Task: estimate the PBEsol result for LaTiO2Te in P4/mmm.
Answer: density of states within about 0.2 eV of the Fermi level 0.398 states/eV per atom

Q: What does MACE-MPA-0 (machine-learned potential) give for Ti5NbC3N3 in P3m1 (-3% uniaxial strain along [1-100], other dimensions held)?
A: The energy relative to the unstrained cell is 16.42 meV/atom and the uniaxial stress, positive in tension is -18.18 GPa.

As measured, MnFe2Ge (alloy, P63/mmc) has a saturation moment per atom of 1.375 μB (saturation magnetization).
Q: What does PBEsol give for MnFe2Ge in Fm-3m (remark: not the ground state)?
A: The net moment is 0.76 μB/atom.

Q: What does PET-MAD-S 1.6 (machine-learned potential) give for K2NiF4-type strontium orthostannate in I4/mmm (-0.75% biaxial strain in the (001) plane)?
A: The energy relative to the unstrained cell is 1.225 meV/atom and the mean in-plane stress, positive in tension is -1.829 GPa.

Task: estimate the PET-OMAD-S (machine-learned potential) result for B2NP in R3m (-0.8% biaxial strain in the (0001) plane).
Answer: volume 8.6 Å³/atom

In the lab, unstrained SiO2 (P42/mnm) shows an optical gap of 8.75 eV (single crystal, 290 K, optical absorption threshold).
Task: estimate the PBE0@PBE result for SiO2 in P6422 (-1.2% biaxial strain in the (11-20) plane).
Answer: computed smallest direct gap 8.477 eV

Q: What does PBEsol give for Nb2TiVSi4 in Pmm2 (+2.4% uniaxial strain along [100], other dimensions held)?
A: The mean distance to the nearest neighbour is 2.577 Å, the shortest distance from V to its first shell of neighbours is 2.533 Å and the longest distance from V to its first shell of neighbours is 2.871 Å.

Task: estimate the LDA result for Sn2S2SeTe in P3m1.
Answer: elastic constant C33 38.52 GPa, elastic constant C44 8.87 GPa and Poisson's ratio (Hill average) 0.319

As measured, VC (Fm-3m) has a density of 5.71 g/cm³ (cubic, theoretical (fully dense)) and a = 4.15 Å (NaCl type).
Q: What does PBEsol give for rock-salt vanadium carbide in Fm-3m?
A: The density is 5.982 g/cm³, the mean distance to the nearest neighbour is 2.060 Å, the lattice constant a is 4.119 Å and the mean distance from the C site to its 6 nearest neighbours is 2.060 Å.

Task: estimate the RPBE+D3 result for hcp Mg in P63/mmc (at 2 GPa).
Answer: density of states within about 0.2 eV of the Fermi level 0.416 states/eV per atom

When MgGeN2 (Pna21) is measured, the band gap is 4.28 eV (film, optical transmittance).
Task: estimate the LDA result for magnesium germanium nitride in R3m (remark: doubtful: the gap is so narrow that the bands may be crossed or inverted).
Answer: computed band gap 0.12 eV

As measured, AlRu (Pm-3m) has a volume of 13.39 Å³/atom (diffraction).
Task: estimate the PBE result for B2 AlRu in Pm-3m.
Answer: volume 13.6 Å³/atom